GFN1-xTB (tight binding) gives Ga3AlAs3Sb [Cm] a volume of 24.6 Å³ per atom. MACE-MPA-0 (machine-learned potential) gives the (001) surface plane of intermetallic NbPt2 [Immm] (slab thickness = 12.7 Å) a surface energy of 2.01 J/m². DFT (PBE) predicts that the Ag_Zn defect in magnesium zinc selenide MgZnSe2 [R3m] (1/7 substitution) has a lattice constant a of 4.155 Å, a lattice constant c of 20.47 Å, a mean distance from the doped site to its 4 nearest neighbours of 2.649 Å and a change in volume per atom of 1.039 %. HSE06 hybrid DFT predicts that Zn2STe [P3m1] has a calculated smallest direct gap of 1.295 eV. DFT (PBE) gives the (010) surface plane of gallium aluminum nitride GaAlN2 [Pmc21] (slab thickness = 16.5 Å) an electron affinity of 3.54 eV. DFT (PBEsol) predicts that L12 MnZn3 [Pm-3m] (remark: not the ground state) has a density of states within about 0.2 eV of the Fermi level of 0.583 states/eV per atom, a mean Fermi velocity of 4.850 10⁵ m/s, a spin polarisation near the Fermi level of -27.92 % and a largest spin moment on one atom of 2.846 μB. When MnZn3 (α) is measured, the ordered moment is 2.5 μB (for Mn, neutron diffraction). DFT (PBE) gives the (100) surface plane of intermetallic Ca3Hg2 [P4/mbm] (slab thickness = 16.7 Å) (remark: doubtful: it includes the strain energy of another functional's geometry) a surface energy of 0.71 J/m². r2SCAN meta-GGA gives the (10-10) surface plane of aluminum indium oxide AlInO3 [P63/mmc] (slab thickness = 11.3 Å) a surface energy of 1.17 J/m². DFT (PBEsol) gives the (111) surface plane of bcc iron (slab thickness = 9.0 Å) a work function of 3.98 eV. Experiment gives it a work function of 4.81 eV ((111) face). SCAN predicts that a neutral C interstitial in HfZrCN [R3m] (28-atom cell, from the pure elements) (remark: doubtful: it includes the strain energy of another functional's geometry) has a formation energy of 4.96 eV. DFT-LDA predicts that the (11-20) surface plane of Pb5S4Se [R-3m] (slab thickness = 6.3 Å) (remark: doubtful: it includes the strain energy of another functional's geometry) has a surface energy of 0.79 J/m². DFT-LDA gives the (110) surface plane of CoNiGeSi [Pmm2] (slab thickness = 6.7 Å) (remark: doubtful: it includes the strain energy of another functional's geometry) a surface energy of 1.41 J/m². HSE06 hybrid DFT gives the (110) surface plane of silicon (H-passivated thin film, t = 9.6 Å) an electron affinity of 3.41 eV. MACE-MPA-0 (machine-learned potential) predicts that the neutral Th_Na defect in sodium thorium fluoride Na2ThF6 [P-62m] (27-site supercell, all Δμ = 0 relative to the elemental phases) has a formation energy of 4.26 eV. DFT (PBEsol) predicts that the (001) surface plane of chromium [Im-3m] (slab thickness = 7.0 Å) (remark: doubtful) has a density of states within about 0.2 eV of the Fermi level of 0.734 states/eV per atom, a spin polarisation near the Fermi level of 46.38 % and a largest spin moment on one atom of 2.232 μB. DFT (PBEsol) predicts that the (11-20) surface plane of Al4N3P [P3m1] (slab thickness = 6.5 Å) has an electron affinity of 3.50 eV. PET-OMat-S (machine-learned potential) predicts that iridium has a bulk modulus of 334 GPa. Experimentally, it has a bulk modulus of 355 GPa (fcc). MACE-MPA-0 (machine-learned potential) predicts that the neutral O_i defect in GeSi3O8 [Cmmm] (24-site supercell, all Δμ = 0 relative to the elemental phases) has a formation energy of 4.61 eV. PET-MAD-S 1.6 (machine-learned potential) predicts that the neutral H_i defect in tantalum tungsten nitride TaW2N3 [P-6m2] (24-site supercell, all Δμ = 0 relative to the elemental phases) has a formation energy of 1.25 eV. DFT (PBE) predicts that the neutral As_Al defect (site 2 of 3) in Ga2Al3AsSb4 [Cm] (30 atoms/cell) has a calculated widest gap near the Fermi level of 0.658 eV and a calculated gap between filled and empty levels of 0.658 eV. DFT (PBE) gives a (001) thin film of calcium monosilicide (t ≈ 10 Å, outermost Ca atoms replaced with Ba) a work function of 2.11 eV. EAM (force field) predicts that the (110) surface of CuAl3 [P4/mmm] (3.9 Å film) has a surface energy of 1.21 J/m². rSCAN gives a 2D sheet of Cu2WS2Se2 [P2] (2-layer) an ionization energy of 5.68 eV. DFT (PBEsol) gives a neutral Ge-on-Si antisite (site 1 of 2) in Sn2Si3Ge5 [Cm] (30-atom cell, from the pure elements) a formation energy of -0.03 eV.